{"compound": "Mg5Se3Te2", "space_group": "Imm2", "method": "r²SCAN", "remark": "without LO-TO splitting", "maximum zone-center phonon frequency (no LO-TO splitting) [cm⁻¹]": 303}
{"compound": "rock-salt gallium(II) telluride", "system": "shear strain of +6.75% between the [001] and [110] directions", "method": "GGA-PBEsol", "remark": "without LO-TO splitting", "maximum zone-center phonon frequency (no LO-TO splitting) [cm⁻¹]": 97, "measured": "unstrained GaTe (monoclinic layered, C2/m): highest zone-centre phonon = 280 cm⁻¹ (300 K, Raman spectroscopy)"}
{"compound": "AgCdSbO4", "space_group": "I-4, #82", "method": "r²SCAN", "remark": "without LO-TO splitting", "maximum zone-center phonon frequency (no LO-TO splitting) [cm⁻¹]": 720}
{"compound": "SnIn2GeN4", "space_group": "I-42m, #121", "method": "SevenNet-l3i5 (machine-learned potential)", "remark": "without LO-TO splitting", "maximum zone-center phonon frequency (no LO-TO splitting) [cm⁻¹]": 584}
{"compound": "Cs3RbS2", "space_group": "P-4m2", "system": "at 0.5 GPa", "method": "r²SCAN+D3(BJ)-ATM", "remark": "without LO-TO splitting", "maximum zone-center phonon frequency (no LO-TO splitting) [cm⁻¹]": 186}
{"compound": "Mg5SSe4", "space_group": "I4/mmm, #139", "system": "+1.5% biaxial strain in (001), no Poisson relaxation", "method": "GGA-PBEsol", "remark": "without LO-TO splitting", "maximum zone-center phonon frequency (no LO-TO splitting) [cm⁻¹]": 318}
{"compound": "Cu2ZnSnSeTe3", "space_group": "Cm", "system": "+2% biaxial strain in the (001) plane", "method": "PET-OMat-S (machine-learned potential)", "remark": "without LO-TO splitting", "maximum zone-center phonon frequency (no LO-TO splitting) [cm⁻¹]": 187}
{"compound": "LaTi2PdIr", "space_group": "I4mm", "method": "MACE-MPA-0 (machine-learned potential)", "remark": "without LO-TO splitting", "maximum zone-center phonon frequency (no LO-TO splitting) [cm⁻¹]": 236}
{"compound": "B3 beryllium selenide", "system": "shear strain of +3% between the [001] and [110] directions", "method": "GGA-PBEsol", "remark": "without LO-TO splitting", "maximum zone-center phonon frequency (no LO-TO splitting) [cm⁻¹]": 520, "measured": "BeSe (F-43m): highest zone-centre phonon = 501 cm⁻¹ (film, Raman scattering)"}
{"compound": "Al2Ga2SbAs3", "space_group": "Pmm2, #25", "method": "HSE", "remark": "without LO-TO splitting", "maximum zone-center phonon frequency (no LO-TO splitting) [cm⁻¹]": 380}
{"compound": "Sc2ZrN2", "space_group": "R-3m, #166", "method": "r²SCAN+D3(BJ)", "remark": "without LO-TO splitting", "maximum zone-center phonon frequency (no LO-TO splitting) [cm⁻¹]": 519}
{"compound": "NaGaGeO4", "space_group": "I-4, #82", "method": "SevenNet-l3i5 (machine-learned potential)", "remark": "without LO-TO splitting", "maximum zone-center phonon frequency (no LO-TO splitting) [cm⁻¹]": 785}
{"compound": "MgHgZn2S4", "space_group": "I-42m, #121", "method": "r²SCAN+D3(BJ)", "remark": "without LO-TO splitting", "maximum zone-center phonon frequency (no LO-TO splitting) [cm⁻¹]": 386}
{"compound": "In2Ga2AsSb3", "space_group": "Pmm2, #25", "system": "+2% biaxial strain in (100), no Poisson relaxation", "method": "GGA-PBEsol", "remark": "without LO-TO splitting", "maximum zone-center phonon frequency (no LO-TO splitting) [cm⁻¹]": 211}
{"compound": "KMgBi", "space_group": "P4/nmm", "system": "at 4 GPa", "method": "PET-MAD-S 1.6 (machine-learned potential)", "remark": "without LO-TO splitting", "maximum zone-center phonon frequency (no LO-TO splitting) [cm⁻¹]": 294}
{"compound": "BaSrAgBi", "space_group": "F-43m, #216", "system": "+1.5% biaxial strain parallel to (111)", "method": "GGA-PBEsol", "remark": "without LO-TO splitting", "maximum zone-center phonon frequency (no LO-TO splitting) [cm⁻¹]": 100}